DFT results

compound & symmetry & system & functional & remark & result & observed \\
\hline
Cu1 Pt3 Sc2 Si4 & P4̄m2 & neutral native Si interstitial (Siᵢ), 40-atom cell, from the pure elements & OFR2 & doubtful: it includes the strain energy of another functional's geometry & formation energy 2.23 eV & - \\
Ti3Ir & Immm & - & PET-OMat-S (machine-learned potential) & - & volume 15.8 Å³/atom & Ti3Ir (Pm-3n): volume 15.71 Å³/atom (diffraction) \\
Lu1 Nb2 O8 Y1 & P2 & neutral Nb vacancy (VNb) (site 2 of 2), 24-atom cell, from the pure elements & WC & doubtful: it includes the strain energy of another functional's geometry & formation energy 17.01 eV & - \\
Mo1 Se4 Ta1 & - & neutral Ta-on-Mo antisite defect (TaMo) in a sheet, 36-atom cell, from the pure elements & r²SCAN & - & formation energy -0.79 eV & - \\
Ge1 O5 Y2 & C2/c & Si on the O site (SiO) (site 5 of 5), 1 in 20 & DD-r2SCANH & doubtful & calculated widest gap near the Fermi level 3.080 eV & - \\
MgZn3V2O8 & R-3m & - & MACE-MPA-0 (machine-learned potential) & - & volume 11.0 Å³/atom & - \\
Mn5Si3-type Ti₅Si₃ & - & C on the Si site (CSi), 8.33% C & HSE & - & density of states within about 0.4 eV of the Fermi level 0.426 states/eV per atom & - \\
Ni1 Si8 Ti4 Zr3 & Pm & neutral native Ni interstitial (Niᵢ), 32-atom cell & r²SCAN & - & largest shift of a host atom 1.283 Å & - \\
Rb2Be8AsP5 & P2/m & - & optB88-vdW & doubtful: it includes the strain energy of another functional's geometry & energy of mixing from RbBe4P3 and RbBe4As3 in the R-3m structure 0.845 meV/atom & - \\
Fe1 Ni1 Si2 Zr1 & I4̄m2 & (100) surface, 7.4 Å film & LDA & doubtful: it includes the strain energy of another functional's geometry & surface energy 2.81 J/m2 & - \\
FeAl & Pm-3m & Ir substituting for Fe, 1 in 16 & rMS-RPBEl & doubtful: it includes the strain energy of another functional's geometry & substitution energy -1.92 eV & - \\
Ti2Co3Ir3 & R-3m & - & optB88-vdW & - & volume 13.2 Å³/atom & - \\
Ge3 Pb3 Sn2 & Fmm2 & - & GGA-PBEsol & doubtful: the cell and its end members may not have kept one structure & energy of mixing from Ge3Sn5 and Ge3Pb5 in the Fmm2 structure 14.47 meV/atom & - \\
Ag3 Rb1 Se2 & C2/m & neutral Ag-on-Rb antisite defect (AgRb), 36-atom cell & r²SCAN & - & mean outward shift of the defect site's first shell of neighbours 0.006 Å; largest shift of a host atom 0.480 Å & - \\
As1 Fe1 Ni1 & P6̄2m & Pt on the Ni site (PtNi), 1 in 9 & GGA-PBEsol & not the ground state & lattice constant a 6.017 Å; lattice constant c 3.513 Å; mean distance from the doped site to its 4 nearest neighbours 2.424 Å; change in volume per atom 2.551 % & - \\
Cu1 In1 S1 Te1 & Cc & - & WC & - & calculated smallest direct gap 0.226 eV & - \\
Cd1 Mg1 O4 Zn2 & P4̄2m & neutral Zn-on-Mg antisite defect (ZnMg), 32-atom cell, from the pure elements & r2SCAN+D3(BJ) & - & formation energy 2.52 eV & - \\
B2 RuAl & Pm3̄m & - & TM & - & density of states within about 0.4 eV of the Fermi level 0.765 states/eV per atom & - \\
B1 Cr1 O4 & I4̄ & - & PBEsol+U & - & net magnetic moment 0.17 μB/atom & - \\
Al1 As2 In3 P2 & C2 & neutral native In interstitial (Inᵢ), 32-atom cell & r²SCAN & - & largest shift of a host atom 0.306 Å & - \\
In3GaSe3S & - & Sn substituting for Ga in a sheet, 1 in 4 & GGA-PBEsol & doubtful & substitution energy 1.15 eV & - \\
Mg2 Pt1 Sn1 & P6₃/mmc & (112̄0) surface, 11.5 Å film & AM05 & - & surface energy 0.98 J/m2 & - \\
Ir3 Rh2 & I4/mmm & neutral Ir vacancy (VIr) (next to 8 Ir and 4 Rh), 25-atom cell & GGA-PBEsol & - & density of states within about 0.4 eV of the Fermi level 1.097 states/eV per atom & - \\
Bi1 F1 S1 & P6₃mc & neutral F vacancy (VF), 24-atom cell, from the pure elements & r²SCAN & - & formation energy 4.35 eV & - \\
double perovskite Ca₂ScSbO₆ & - & (010) surface, 11.3 Å film & GGA-PBEsol & - & electron affinity 3.79 eV & - \\
Cu2 Hf1 S3 & C2/m & (110) surface, 7.2 Å film & GGA-PBEsol & - & calculated band gap 1.05 eV & - \\
Co1 O6 Ru1 Sr1 & P312 & neutral native Ru interstitial (Ruᵢ), 27-atom cell & TM & doubtful: the moment doesn't fit the electron count, so bands are partly filled on this k-mesh & net spin moment of the cell 2.866 μB; largest spin moment on one atom 1.520 μB & - \\
Sc4AgZn5 & P4/mmm & - & GGA-PBEsol & without LO-TO splitting & highest zone-center phonon frequency 216 cm-1 & - \\
Cu1 Hf1 Pd1 & P4/mmm & - & r2SCAN+SOC & doubtful: it includes the strain energy of another functional's geometry & formation energy -0.54 eV/atom & - \\
Al1 Sb4 Sn1 Zr10 & C2 & neutral Zr-on-Sb antisite defect (ZrSb), 32-atom cell & GGA-PBEsol & - & density of states within about 0.4 eV of the Fermi level 0.802 states/eV per atom & - \\
Hf1 S2 Se2 Zr1 & P2/m & neutral Hf vacancy (VHf) (next to 2 S and 4 Se), 24-atom cell & optB86b-vdW & - & calculated widest gap near the Fermi level 0.492 eV; calculated gap between filled and empty levels 0.492 eV & - \\
SrWGaO5 & C2/c & (110) surface, 10.3 Å film & HISS & doubtful & calculated band gap 0.30 eV & - \\